Relaxed structures from a DFT study of Li on Bi's site in Bi2Se3 (R-3m)

They can include metastable forms and reference structures, such as a clean host or a free molecule. Learned potentials proposed many of the starting structures, and made any amorphous part.

A periodic cell (Bi19LiSe30, charge -2), relaxed in r2SCAN+rVV10:
50
Lattice="-10.3616 3.5894 0 -4.1447 -4.7858 -9.76 -6.217 -5.9823 9.76" pbc="T T T"
Bi -12.449 -2.399 -7.854
Bi -8.295 -2.365 -7.846
Se -14.52 -3.594 -6.294
Se -10.354 -3.567 -6.312
Se -6.23 -3.574 -6.314
Se -12.442 0.013 -6.314
Se -16.586 -4.789 -3.466
Se -12.447 -4.795 -3.465
Se -14.521 -1.206 -3.466
Se -6.216 -1.22 -3.453
Se -8.293 -4.79 -3.448
Se -10.372 -1.221 -3.435
Bi -18.675 -6.003 -1.926
Bi -10.369 -5.98 -1.925
Bi -6.205 -5.981 -1.898
Bi -14.524 -5.944 -1.886
Bi -12.438 -2.39 -1.888
Bi -8.246 -2.41 -1.86
Bi -4.143 -2.407 -1.895
Bi -10.403 1.156 -1.872
Se -16.591 -7.19 -0.017
Se -12.439 -7.189 -0.022
Se -8.297 -7.18 -0.01
Se -14.52 -3.574 -0.014
Se -10.373 -3.589 -0.019
Se -6.192 -3.607 0.012
Se -12.47 -0.032 0.014
Se -8.283 0.012 -0.024
Se -4.146 0.013 -0.005
Bi -10.375 -8.371 1.915
Bi -16.561 -4.695 1.946
Bi -12.436 -4.699 1.944
Bi -6.166 -1.255 1.942
Bi -2.14 -1.257 1.935
Li -14.497 -1.173 1.95
Bi -10.412 -1.239 1.946
Bi -8.206 -4.817 1.958
Se -6.137 -5.935 3.382
Se -4.141 -2.45 3.379
Se -12.477 -2.346 3.374
Se -10.361 -5.968 3.454
Se -14.501 -5.935 3.477
Se -8.262 -2.401 3.475
Se -8.309 -7.209 6.3
Se -14.536 -3.604 6.286
Se -10.362 -3.596 6.287
Se -6.224 -3.598 6.276
Bi -12.459 -4.771 7.83
Bi -8.312 -4.779 7.825
Se -16.57 -2.388 9.744

A periodic cell (Bi19LiSe30), relaxed in r2SCAN+rVV10:
50
Lattice="-10.3616 3.5894 0 -4.1447 -4.7858 -9.76 -6.217 -5.9823 9.76" pbc="T T T"
Bi -8.272 -2.461 -7.837
Bi -12.408 -2.308 -7.781
Se -10.346 -3.568 -6.269
Se -6.19 -3.574 -6.267
Se -12.395 0.085 -6.269
Se -14.487 -3.552 -6.248
Se -16.596 -4.802 -3.494
Se -12.426 -4.807 -3.48
Se -8.287 -4.786 -3.478
Se -14.474 -1.23 -3.5
Se -6.227 -1.215 -3.478
Se -10.362 -1.211 -3.448
Bi -12.458 -2.364 -1.96
Bi -18.671 -6 -1.904
Bi -10.363 -6.026 -1.946
Bi -6.223 -6.006 -1.919
Bi -14.526 -5.926 -1.913
Bi -8.25 -2.434 -1.907
Bi -4.141 -2.384 -1.944
Bi -10.429 1.176 -1.863
Se -14.507 -3.631 -0.07
Se -10.365 -10.732 -0.015
Se -16.582 -7.178 0.016
Se -12.427 -7.176 -0.017
Se -8.256 -7.168 0.009
Se -6.179 -3.596 -0.017
Se -4.113 -0.051 -0.009
Se -12.489 -0.045 0.018
Se -10.265 -3.655 0.119
Se -8.453 -0.042 0.134
Li -14.501 -0.845 1.615
Bi -10.353 -8.339 1.934
Bi -12.577 -4.795 1.942
Bi -16.463 -4.747 1.911
Bi -8.341 -4.68 1.852
Bi -10.344 -1.045 1.883
Bi -6.132 -1.245 1.982
Bi -2.117 -1.216 1.967
Se -10.377 -5.909 3.444
Se -15.713 -2.402 3.418
Se -13.317 -2.426 3.406
Se -4.127 -2.409 3.415
Se -14.519 -6.09 3.483
Se -8.31 -2.356 3.456
Se -8.259 -7.178 6.244
Se -6.223 -3.621 6.245
Se -10.448 -3.636 6.252
Se -14.518 -3.67 6.406
Bi -12.401 -4.777 7.833
Bi -8.295 -4.79 7.811

A periodic cell (Bi19LiSe30, charge +2), relaxed in r2SCAN+rVV10:
50
Lattice="-10.3616 3.5894 0 -4.1447 -4.7858 -9.76 -6.217 -5.9823 9.76" pbc="T T T"
Bi -8.274 -2.491 -7.799
Bi -12.352 -2.322 -7.794
Se -6.184 -3.595 -6.251
Se -14.452 -3.533 -6.256
Se -12.363 0.057 -6.263
Se -10.337 -3.601 -6.249
Se -16.544 -4.765 -3.477
Se -12.423 -4.808 -3.5
Se -8.275 -4.805 -3.503
Se -14.483 -1.232 -3.531
Se -10.397 -1.221 -3.492
Se -6.202 -1.21 -3.518
Bi -10.333 -5.976 -1.962
Bi -12.485 -2.41 -1.998
Bi -8.261 -2.422 -1.967
Bi -4.187 -2.415 -1.97
Bi -6.191 -5.974 -1.913
Bi -18.622 -5.88 -1.865
Bi -14.503 -5.889 -1.888
Bi -10.542 1.087 -1.883
Se -6.21 -3.566 -0.05
Se -12.403 0.017 -0.072
Se -4.143 -0.012 -0.077
Se -20.68 -7.154 -0.043
Se -16.566 -7.21 -0.022
Se -8.251 -7.165 0.019
Se -14.461 -3.561 -0.017
Se -12.413 -7.053 0.121
Se -10.278 -3.626 0.108
Se -8.401 -0.044 0.104
Li -4.354 -4.412 1.524
Bi -10.321 -8.406 1.941
Bi -16.49 -4.831 1.867
Bi -8.415 -4.661 1.851
Bi -10.214 -1.046 1.885
Bi -12.528 -4.909 1.95
Bi -6.078 -1.256 1.974
Bi -2.037 -1.209 1.981
Se -4.048 -2.512 3.332
Se -16.048 -2.337 3.28
Se -10.364 -5.955 3.448
Se -14.521 -6.113 3.483
Se -8.279 -2.331 3.467
Se -13.901 -2.581 4.156
Se -8.28 -7.156 6.243
Se -6.19 -3.58 6.248
Se -10.341 -3.6 6.257
Se -14.438 -3.549 6.261
Bi -12.232 -4.805 7.825
Bi -8.205 -4.817 7.794

A periodic cell (Bi19LiSe30, charge +1, atomic moments summing to 0.6 μB), relaxed in r2SCAN+rVV10:
50
Lattice="-10.3616 3.5894 0 -4.1447 -4.7858 -9.76 -6.217 -5.9823 9.76" pbc="T T T"
Bi -8.277 -2.472 -7.814
Bi -12.399 -2.3 -7.772
Se -6.185 -3.568 -6.261
Se -12.39 0.095 -6.269
Se -10.349 -3.568 -6.249
Se -14.485 -3.534 -6.245
Se -16.601 -4.8 -3.505
Se -12.434 -4.799 -3.497
Se -8.29 -4.772 -3.488
Se -14.486 -1.212 -3.512
Se -10.356 -1.206 -3.458
Se -6.222 -1.197 -3.48
Bi -10.363 -6.012 -1.965
Bi -12.475 -2.359 -1.983
Bi -18.672 -5.985 -1.905
Bi -6.23 -6.002 -1.928
Bi -14.526 -5.915 -1.931
Bi -8.262 -2.425 -1.926
Bi -4.137 -2.398 -1.931
Bi -10.432 1.168 -1.86
Se -14.512 -3.624 -0.079
Se -10.36 -10.739 -0.01
Se -16.577 -7.154 0.036
Se -12.432 -7.16 -0.005
Se -8.26 -7.168 -0.001
Se -6.184 -3.601 -0.005
Se -12.495 -0.044 0.016
Se -4.132 -0.035 -0.02
Se -10.277 -3.641 0.112
Se -8.422 -0.018 0.128
Li -14.524 -0.721 1.592
Bi -8.394 -4.678 1.839
Bi -10.351 -8.35 1.922
Bi -12.567 -4.863 1.893
Bi -16.484 -4.804 1.871
Bi -10.277 -1.019 1.878
Bi -6.126 -1.23 1.992
Bi -2.108 -1.206 1.977
Se -13.344 -2.384 3.336
Se -10.396 -5.92 3.441
Se -4.126 -2.395 3.424
Se -14.52 -6.081 3.478
Se -15.647 -2.428 3.504
Se -8.312 -2.353 3.457
Se -8.256 -7.167 6.249
Se -10.426 -3.642 6.242
Se -6.224 -3.619 6.243
Se -14.532 -3.667 6.388
Bi -12.368 -4.791 7.811
Bi -8.285 -4.795 7.806

A periodic cell (Bi19LiSe30, charge +1, atomic moments summing to 0.6 μB), relaxed in r2SCAN+rVV10:
50
Lattice="-10.3616 3.5894 0 -4.1447 -4.7858 -9.76 -6.217 -5.9823 9.76" pbc="T T T"
Bi -8.272 -2.487 -7.823
Bi -12.374 -2.313 -7.778
Se -10.338 -3.587 -6.253
Se -6.188 -3.585 -6.26
Se -14.455 -3.539 -6.25
Se -12.387 0.076 -6.26
Se -16.563 -4.785 -3.495
Se -12.424 -4.802 -3.485
Se -8.281 -4.796 -3.493
Se -14.481 -1.216 -3.509
Se -10.363 -1.212 -3.469
Se -6.2 -1.215 -3.49
Bi -12.469 -2.372 -1.981
Bi -18.637 -5.959 -1.913
Bi -10.352 -6 -1.948
Bi -6.214 -5.986 -1.92
Bi -14.512 -5.909 -1.901
Bi -8.253 -2.43 -1.936
Bi -4.142 -2.388 -1.933
Bi -10.43 1.15 -1.884
Se -10.342 -10.744 -0.028
Se -16.571 -7.193 -0.007
Se -8.257 -7.181 0.002
Se -14.478 -3.565 -0.023
Se -6.192 -3.588 -0.026
Se -12.418 -0.014 -0.013
Se -4.115 -0.04 -0.02
Se -12.422 -7.102 0.057
Se -10.283 -3.631 0.111
Se -8.405 -0.045 0.125
Li -14.61 -0.875 1.549
Bi -8.397 -4.672 1.832
Bi -10.354 -8.356 1.941
Bi -16.515 -4.81 1.87
Bi -10.254 -1.038 1.887
Bi -12.596 -4.828 1.976
Bi -6.083 -1.256 1.983
Bi -2.079 -1.219 1.958
Se -15.945 -2.374 3.35
Se -4.079 -2.478 3.37
Se -14.545 -6.112 3.48
Se -10.382 -5.925 3.451
Se -8.282 -2.358 3.455
Se -13.644 -2.507 3.71
Se -8.253 -7.156 6.265
Se -14.457 -3.644 6.332
Se -10.396 -3.6 6.255
Se -6.217 -3.602 6.254
Bi -12.34 -4.781 7.812
Bi -8.254 -4.793 7.832

A periodic cell (Bi19LiSe30), relaxed in r2SCAN+rVV10:
50
Lattice="-10.3616 3.5894 0 -4.1447 -4.7858 -9.76 -6.217 -5.9823 9.76" pbc="T T T"
Bi -8.274 -2.374 -7.819
Bi -12.4 -2.327 -7.839
Se -6.205 -3.606 -6.281
Se -10.35 -3.521 -6.269
Se -12.414 0.033 -6.277
Se -14.421 -3.562 -6.239
Se -16.622 -4.827 -3.517
Se -12.414 -4.782 -3.513
Se -8.29 -4.762 -3.476
Se -14.497 -1.202 -3.464
Se -6.06 -1.312 -3.401
Se -10.329 -1.202 -3.445
Bi -14.536 -5.952 -1.97
Bi -10.337 -5.978 -1.955
Bi -18.673 -5.987 -1.872
Bi -6.215 -5.996 -1.936
Bi -12.431 -2.471 -1.907
Bi -8.244 -2.438 -1.861
Bi -10.328 1.16 -1.922
Bi -4.146 -2.468 -1.847
Se -14.547 -3.691 -0.134
Se -10.374 -10.751 -0.011
Se -16.545 -7.203 -0.04
Se -12.431 -7.154 -0.013
Se -8.289 -7.189 -0.015
Se -10.32 -3.584 -0.037
Se -6.203 -3.632 0.035
Se -8.228 0.021 0.008
Se -4.11 0.014 0.022
Se -12.697 -0.513 0.612
Bi -12.461 -4.799 1.721
Bi -10.361 -8.384 1.923
Bi -10.034 -1.145 1.945
Bi -8.245 -4.845 2.001
Bi -16.55 -4.7 1.969
Bi -6.085 -1.184 2.001
Li -4.724 -4.424 2.108
Bi -2.1 -1.281 2.053
Se -12.737 -1.878 2.623
Se -10.439 -5.958 3.425
Se -6.23 -5.992 3.478
Se -14.44 -5.923 3.461
Se -8.146 -2.428 3.566
Se -4.146 -2.299 3.566
Se -10.395 -3.659 6.205
Se -8.287 -7.239 6.296
Se -14.572 -3.673 6.323
Se -6.207 -3.621 6.274
Bi -8.285 -4.828 7.768
Bi -12.338 -4.787 7.868

A periodic cell (Bi19LiSe30, charge -2), relaxed in r2SCAN+rVV10:
50
Lattice="-10.3616 3.5894 0 -4.1447 -4.7858 -9.76 -6.217 -5.9823 9.76" pbc="T T T"
Bi -12.431 -2.406 -7.867
Bi -8.277 -2.374 -7.855
Se -14.497 -3.602 -6.304
Se -10.335 -3.576 -6.325
Se -6.213 -3.586 -6.33
Se -12.426 0.001 -6.326
Se -16.565 -4.792 -3.473
Se -12.426 -4.799 -3.472
Se -8.27 -4.798 -3.454
Se -14.503 -1.215 -3.472
Se -6.196 -1.229 -3.461
Se -10.364 -1.226 -3.448
Bi -18.655 -6.013 -1.94
Bi -10.345 -5.987 -1.935
Bi -6.183 -5.99 -1.902
Bi -14.503 -5.946 -1.889
Bi -12.412 -2.397 -1.897
Bi -8.225 -2.421 -1.865
Bi -4.125 -2.414 -1.905
Bi -10.39 1.141 -1.881
Se -16.573 -7.191 -0.027
Se -12.421 -7.194 -0.033
Se -8.279 -7.188 -0.016
Se -14.501 -3.591 -0.023
Se -10.354 -3.602 -0.026
Se -6.198 -3.605 -0.005
Se -12.432 -0.029 -0.008
Se -8.268 0.006 -0.037
Se -4.127 0.007 -0.013
Bi -10.355 -8.378 1.9
Bi -8.186 -4.822 1.95
Bi -16.537 -4.711 1.937
Bi -12.411 -4.716 1.935
Bi -6.153 -1.262 1.931
Bi -2.119 -1.262 1.917
Bi -10.39 -1.242 1.935
Li -14.47 -1.215 2.199
Se -10.342 -5.98 3.444
Se -6.144 -5.958 3.411
Se -12.421 -2.375 3.399
Se -4.124 -2.432 3.387
Se -14.481 -5.945 3.473
Se -8.242 -2.406 3.471
Se -8.299 -7.219 6.291
Se -14.507 -3.606 6.268
Se -10.343 -3.611 6.277
Se -6.207 -3.606 6.263
Bi -12.442 -4.776 7.812
Bi -8.297 -4.787 7.811
Se -16.55 -2.394 9.733

A periodic cell (Bi19LiSe30, charge +2), relaxed in r2SCAN+rVV10 with forces of up to 0.10 eV/Å left:
50
Lattice="-10.3616 3.5894 0 -4.1447 -4.7858 -9.76 -6.217 -5.9823 9.76" pbc="T T T"
Bi -8.298 -2.471 -7.798
Bi -12.429 -2.329 -7.78
Se -10.366 -3.577 -6.258
Se -6.214 -3.581 -6.261
Se -12.423 0.058 -6.28
Se -14.535 -3.522 -6.237
Se -16.627 -4.76 -3.5
Se -12.476 -4.793 -3.529
Se -8.305 -4.75 -3.485
Se -14.519 -1.229 -3.545
Se -10.386 -1.235 -3.472
Se -6.23 -1.205 -3.503
Bi -10.408 -5.978 -1.97
Bi -4.166 -2.45 -1.953
Bi -12.517 -2.393 -2.01
Bi -6.247 -5.973 -1.928
Bi -18.694 -5.852 -1.866
Bi -14.544 -5.89 -1.938
Bi -8.292 -2.42 -1.914
Bi -10.545 1.136 -1.897
Se -12.442 -7.202 -0.063
Se -14.535 -3.625 -0.082
Se -12.457 0.01 -0.069
Se -4.207 0.003 -0.112
Se -8.293 -7.149 0
Se -6.165 -3.608 0.017
Se -16.608 -7.028 0.131
Se -10.315 -3.625 0.114
Se -8.434 0.008 0.118
Li -14.416 -0.742 1.561
Bi -8.456 -4.675 1.846
Bi -10.382 -8.366 1.903
Bi -16.539 -4.859 1.906
Bi -12.591 -4.882 1.857
Bi -10.261 -1.01 1.89
Bi -6.156 -1.242 1.968
Bi -2.107 -1.212 1.991
Se -13.043 -2.357 3.207
Se -10.421 -5.928 3.421
Se -4.143 -2.446 3.375
Se -14.534 -6.092 3.481
Se -8.336 -2.33 3.466
Se -15.132 -2.557 4.201
Se -8.294 -7.197 6.212
Se -10.383 -3.665 6.237
Se -6.224 -3.57 6.235
Se -14.531 -3.552 6.305
Bi -12.246 -4.884 7.778
Bi -8.249 -4.799 7.796
Se -6.218 -5.976 9.734

A periodic cell (Bi37LiSe57, charge +1, atomic moments summing to 0.6 μB), relaxed in r2SCAN+rVV10:
95
Lattice="-4.1447 9.5717 -9.76 -14.5063 3.5894 0 -4.1447 11.9646 9.76" pbc="T T T"
Se -4.146 9.569 -9.75
Bi -8.3 11.844 -7.863
Bi -16.579 11.969 -7.825
Bi -12.457 11.965 -7.828
Se -4.138 7.185 -6.281
Se -10.373 10.745 -6.294
Se -6.212 10.738 -6.288
Se -14.504 10.777 -6.272
Se -8.305 14.225 -6.332
Se -16.565 14.362 -6.283
Se -12.396 14.373 -6.309
Se -10.366 5.984 -3.458
Se -6.228 5.992 -3.479
Se -16.559 9.584 -3.466
Se -8.289 9.581 -3.451
Se -4.127 9.573 -3.46
Se -12.426 16.736 -3.483
Se -16.578 16.758 -3.463
Se -12.419 9.566 -3.442
Se -14.48 13.142 -3.445
Se -10.375 13.143 -3.407
Se -6.218 13.171 -3.435
Se -8.329 16.685 -3.38
Bi -12.481 11.941 -1.951
Bi -12.445 4.795 -1.899
Bi -8.277 4.787 -1.927
Bi -4.137 4.839 -1.941
Bi -10.325 8.345 -1.914
Bi -14.508 8.366 -1.9
Bi -6.204 8.386 -1.911
Bi -16.588 11.956 -1.885
Bi -8.239 11.962 -1.884
Bi -18.646 15.544 -1.908
Bi -10.345 15.543 -1.878
Bi -14.556 15.585 -1.907
Bi -12.43 19.105 -1.936
Bi -16.564 19.158 -1.905
Bi -8.29 19.159 -1.881
Bi -6.201 15.539 -1.829
Se -4.152 7.128 -0.077
Se -10.363 3.595 0.008
Se -6.208 3.602 0.015
Se -2.078 3.581 0.001
Se -12.437 7.179 0.02
Se -8.263 7.18 0.013
Se -6.191 10.745 0.007
Se -14.532 10.756 0.041
Se -16.596 14.357 0.003
Se -8.341 14.355 0.032
Se -10.393 17.933 0.023
Se -18.65 17.954 0.01
Se -14.488 17.961 -0.024
Se -20.73 21.529 0.032
Se -16.587 21.536 0.01
Se -12.427 21.499 -0.024
Se -10.258 10.717 0.139
Se -12.532 14.292 0.148
Li -4.147 10.073 1.55
Bi -2.204 5.891 1.848
Bi -8.372 9.649 1.836
Bi -6.147 5.882 1.863
Bi -14.508 5.975 1.941
Bi -10.356 5.995 1.928
Bi -14.429 13.263 1.852
Bi -8.282 16.749 1.947
Bi -14.546 20.326 1.915
Bi -10.355 20.322 1.924
Bi -12.517 9.563 1.974
Bi -6.165 13.148 1.968
Bi -10.327 13.191 2.048
Bi -16.65 16.737 1.977
Bi -12.446 16.821 1.979
Bi -18.66 20.345 1.954
Se -17.536 11.969 3.286
Se -5.329 8.335 3.431
Se -10.37 8.399 3.443
Se -18.657 15.552 3.396
Se -14.579 8.378 3.48
Se -8.265 11.945 3.505
Se -12.471 11.984 3.488
Se -14.516 15.565 3.484
Se -10.369 15.594 3.521
Se -6.22 15.565 3.49
Se -16.577 19.162 3.49
Se -12.444 19.18 3.494
Se -6.184 10.74 6.277
Se -14.553 10.764 6.333
Se -10.375 10.766 6.285
Se -16.603 14.348 6.317
Se -12.443 14.349 6.307
Se -8.295 14.311 6.274
Se -18.653 17.961 6.306
Bi -10.335 13.139 7.814
Bi -6.233 13.139 7.793
Bi -14.508 13.169 7.861

A periodic cell (Bi37LiSe57, charge -2), relaxed in r2SCAN+rVV10:
95
Lattice="-4.1447 9.5717 -9.76 -14.5063 3.5894 0 -4.1447 11.9646 9.76" pbc="T T T"
Se -4.142 9.565 -9.751
Bi -16.584 11.961 -7.829
Bi -12.427 11.983 -7.823
Bi -8.291 11.989 -7.831
Se -4.147 7.169 -6.276
Se -14.504 10.774 -6.269
Se -10.358 10.775 -6.276
Se -6.223 10.775 -6.277
Se -16.59 14.356 -6.272
Se -12.434 14.365 -6.269
Se -8.287 14.386 -6.254
Se -10.358 5.979 -3.476
Se -6.211 5.986 -3.463
Se -16.581 9.58 -3.462
Se -12.433 9.572 -3.479
Se -8.278 9.57 -3.463
Se -4.144 9.573 -3.463
Se -14.521 13.164 -3.46
Se -10.353 13.154 -3.47
Se -6.207 13.152 -3.462
Se -16.583 16.738 -3.454
Se -12.451 16.738 -3.464
Se -8.28 16.751 -3.488
Bi -12.437 4.784 -1.927
Bi -8.276 4.784 -1.917
Bi -4.138 4.838 -1.865
Bi -14.509 8.372 -1.918
Bi -10.354 8.384 -1.919
Bi -6.195 8.384 -1.879
Bi -8.244 11.942 -1.867
Bi -16.578 11.975 -1.881
Bi -12.412 11.968 -1.916
Bi -18.644 15.538 -1.876
Bi -14.539 15.525 -1.87
Bi -10.372 15.531 -1.923
Bi -6.228 15.548 -1.925
Bi -16.572 19.137 -1.916
Bi -12.441 19.111 -1.931
Bi -8.302 19.136 -1.937
Se -10.364 3.582 0.003
Se -6.22 3.57 -0.009
Se -2.069 3.572 -0.009
Se -12.435 7.172 0
Se -8.297 7.166 -0.001
Se -4.147 7.2 0.007
Se -6.193 10.747 0.009
Se -14.5 10.76 0.003
Se -10.371 10.767 -0.011
Se -16.61 14.333 0.021
Se -12.407 14.355 0
Se -8.291 14.363 -0.006
Se -10.36 17.946 0.016
Se -18.651 17.95 0.012
Se -14.489 17.956 0.007
Se -20.721 21.532 0.011
Se -16.579 21.533 0.012
Se -12.429 21.544 0.014
Bi -14.515 6 1.93
Bi -10.354 5.983 1.949
Bi -12.415 9.566 1.947
Bi -10.35 13.131 1.931
Bi -12.459 16.721 1.924
Bi -8.282 16.719 1.93
Bi -18.65 20.33 1.948
Bi -14.522 20.322 1.931
Bi -10.368 20.33 1.925
Bi -6.186 6.078 1.972
Bi -8.19 9.539 1.973
Li -4.134 9.578 2.002
Bi -16.594 9.665 1.969
Bi -14.593 13.122 1.965
Bi -6.147 13.087 1.971
Bi -16.654 16.674 1.967
Se -6.143 8.412 3.416
Se -16.635 11.998 3.418
Se -18.65 15.471 3.42
Se -14.5 8.381 3.486
Se -10.351 8.363 3.492
Se -8.267 11.939 3.505
Se -12.423 11.953 3.485
Se -14.525 15.532 3.502
Se -10.363 15.533 3.482
Se -6.213 15.542 3.492
Se -16.581 19.136 3.491
Se -12.439 19.129 3.483
Se -14.497 10.76 6.285
Se -10.36 10.752 6.282
Se -6.208 10.755 6.273
Se -12.43 14.349 6.282
Se -16.575 14.351 6.278
Se -8.289 14.359 6.293
Se -18.648 17.947 6.278
Bi -14.504 13.152 7.835
Bi -10.344 13.17 7.844
Bi -6.229 13.167 7.832

A periodic cell (Bi37LiSe57), relaxed in r2SCAN+rVV10:
95
Lattice="-4.1447 9.5717 -9.76 -14.5063 3.5894 0 -4.1447 11.9646 9.76" pbc="T T T"
Se -4.142 9.568 -9.743
Bi -8.292 11.885 -7.864
Bi -16.572 11.979 -7.805
Bi -12.429 11.991 -7.819
Se -4.141 7.185 -6.253
Se -14.491 10.784 -6.254
Se -10.363 10.753 -6.276
Se -6.218 10.758 -6.265
Se -8.305 14.24 -6.29
Se -16.568 14.373 -6.255
Se -12.389 14.393 -6.27
Se -10.361 5.98 -3.478
Se -6.221 5.987 -3.492
Se -16.557 9.579 -3.482
Se -12.412 9.566 -3.462
Se -8.285 9.577 -3.471
Se -4.123 9.575 -3.484
Se -14.47 13.137 -3.472
Se -6.218 13.167 -3.457
Se -12.41 16.732 -3.484
Se -16.568 16.751 -3.488
Se -10.37 13.139 -3.43
Se -8.327 16.665 -3.379
Bi -12.475 11.94 -1.953
Bi -12.443 4.787 -1.914
Bi -8.271 4.777 -1.929
Bi -4.137 4.823 -1.932
Bi -10.329 8.339 -1.918
Bi -14.512 8.359 -1.906
Bi -6.206 8.386 -1.925
Bi -16.583 11.956 -1.897
Bi -8.233 11.955 -1.881
Bi -10.351 15.534 -1.886
Bi -18.642 15.552 -1.921
Bi -14.549 15.577 -1.913
Bi -12.435 19.109 -1.949
Bi -8.303 19.149 -1.897
Bi -16.573 19.161 -1.924
Bi -6.214 15.538 -1.84
Se -4.14 7.136 -0.074
Se -10.359 3.595 0.013
Se -6.208 3.574 -0.013
Se -2.071 3.578 -0.002
Se -12.431 7.179 0.02
Se -8.259 7.179 0.011
Se -14.525 10.76 0.042
Se -6.176 10.754 -0.002
Se -8.342 14.344 0.045
Se -16.594 14.352 -0.003
Se -18.635 17.943 0.026
Se -10.39 17.933 0.034
Se -14.491 17.952 -0.031
Se -20.728 21.534 0.038
Se -16.582 21.535 0.011
Se -12.426 21.505 -0.021
Se -10.241 10.708 0.145
Se -12.567 14.272 0.171
Li -4.142 9.935 1.599
Bi -8.3 9.64 1.844
Bi -6.114 5.973 1.913
Bi -2.217 5.99 1.917
Bi -14.502 13.24 1.874
Bi -14.536 20.33 1.93
Bi -10.353 20.33 1.94
Bi -14.514 6.004 1.955
Bi -10.341 6 1.953
Bi -12.493 9.568 2.002
Bi -6.143 13.138 1.986
Bi -16.644 16.723 1.98
Bi -8.275 16.744 1.962
Bi -12.448 16.799 1.991
Bi -18.648 20.349 1.965
Bi -10.337 13.178 2.054
Se -5.41 8.338 3.396
Se -17.516 11.938 3.392
Se -18.645 15.525 3.416
Se -14.569 8.396 3.515
Se -10.335 8.4 3.474
Se -8.264 11.935 3.52
Se -12.484 11.982 3.512
Se -14.517 15.551 3.511
Se -10.368 15.583 3.546
Se -6.213 15.562 3.518
Se -16.574 19.156 3.511
Se -12.443 19.17 3.518
Se -10.377 10.747 6.259
Se -6.184 10.733 6.258
Se -14.57 10.773 6.295
Se -16.6 14.337 6.289
Se -8.287 14.311 6.252
Se -12.443 14.35 6.283
Se -18.642 17.955 6.281
Bi -10.337 13.15 7.813
Bi -6.233 13.146 7.797
Bi -14.515 13.167 7.848

A periodic cell (Bi37LiSe57, charge +2), relaxed in r2SCAN+rVV10:
95
Lattice="-4.1447 9.5717 -9.76 -14.5063 3.5894 0 -4.1447 11.9646 9.76" pbc="T T T"
Bi -8.323 11.848 -7.809
Bi -16.562 11.969 -7.788
Bi -12.445 11.969 -7.818
Se -4.135 7.182 -6.253
Se -8.343 14.23 -6.273
Se -12.421 14.368 -6.272
Se -10.388 10.73 -6.25
Se -6.222 10.738 -6.239
Se -14.498 10.771 -6.237
Se -16.555 14.357 -6.219
Se -10.35 6.003 -3.486
Se -6.213 5.997 -3.476
Se -12.439 9.548 -3.49
Se -16.583 9.575 -3.468
Se -8.291 9.58 -3.469
Se -4.143 9.551 -3.49
Se -14.525 13.136 -3.483
Se -10.427 13.146 -3.473
Se -6.193 13.164 -3.468
Se -16.587 16.744 -3.504
Se -12.494 16.719 -3.474
Se -8.209 16.817 -3.402
Bi -12.533 11.919 -1.995
Bi -10.499 15.487 -1.957
Bi -16.509 19.166 -1.953
Bi -12.413 4.847 -1.907
Bi -8.275 4.784 -1.921
Bi -4.163 4.865 -1.9
Bi -14.508 8.382 -1.916
Bi -10.334 8.357 -1.926
Bi -6.223 8.391 -1.907
Bi -16.624 11.942 -1.886
Bi -8.25 11.989 -1.912
Bi -18.643 15.509 -1.934
Bi -14.621 15.551 -1.908
Bi -12.436 19.122 -1.916
Bi -20.532 19.081 -1.815
Bi -8.246 19.311 -1.803
Se -14.499 3.636 0.038
Se -10.357 3.606 0.02
Se -6.221 3.554 -0.01
Se -12.444 7.202 0.042
Se -8.283 7.193 0.029
Se -4.136 7.228 0.034
Se -14.508 10.784 0.04
Se -6.247 10.791 -0.034
Se -16.612 14.326 0.03
Se -12.454 14.344 0.041
Se -8.343 14.386 -0.019
Se -10.373 17.917 -0.004
Se -18.634 17.959 -0.023
Se -14.482 17.955 -0.04
Se -20.716 21.544 0.017
Se -16.568 21.529 0
Se -12.429 21.511 -0.014
Se -10.306 10.755 0.115
Se -2.075 3.723 0.153
Li -4.388 9.915 1.533
Bi -8.428 9.683 1.832
Bi -14.359 13.264 1.807
Bi -6.192 5.901 1.878
Bi -2.202 5.872 1.932
Bi -8.246 16.761 1.947
Bi -14.542 20.317 1.929
Bi -10.348 20.33 1.948
Bi -14.483 5.989 2.029
Bi -10.358 5.999 1.952
Bi -12.502 9.576 1.982
Bi -6.153 13.144 1.96
Bi -10.275 13.241 2.011
Bi -16.608 16.682 1.989
Bi -12.391 16.848 1.971
Bi -18.636 20.351 1.983
Se -5.821 8.389 3.329
Se -18.64 15.452 3.353
Se -14.559 8.38 3.538
Se -10.366 8.418 3.484
Se -12.45 12.035 3.469
Se -8.269 11.983 3.512
Se -14.484 15.548 3.473
Se -10.347 15.614 3.533
Se -6.201 15.56 3.51
Se -16.58 19.13 3.507
Se -12.432 19.175 3.523
Se -3.671 8.194 4.198
Se -10.34 10.766 6.241
Se -14.504 10.789 6.278
Se -6.176 10.821 6.291
Se -16.57 14.398 6.315
Se -12.429 14.37 6.278
Se -8.279 14.389 6.285
Se -18.646 17.972 6.289
Bi -10.336 13.159 7.817
Bi -6.24 13.163 7.781
Bi -14.48 13.191 7.856
